Computed values

dimanganese boride [I4/mcm, no. 140] | AM05 | volume: 8.5 Å^3/atom; vs measured: volume = 9.29 Å³/atom (diffraction)
AsNO [I2₁2₁2₁, no. 24] | DFT-HSE06 | volume: 15.2 Å^3/atom
Pb4MgS5 [R-3m], at 1 GPa | DFT (LDA) | volume: 22.8 Å^3/atom
Mo₄NbSi [Amm2, no. 38], -1% strain applied along the [001] axis | DFT-PBEsol | volume: 15.1 Å^3/atom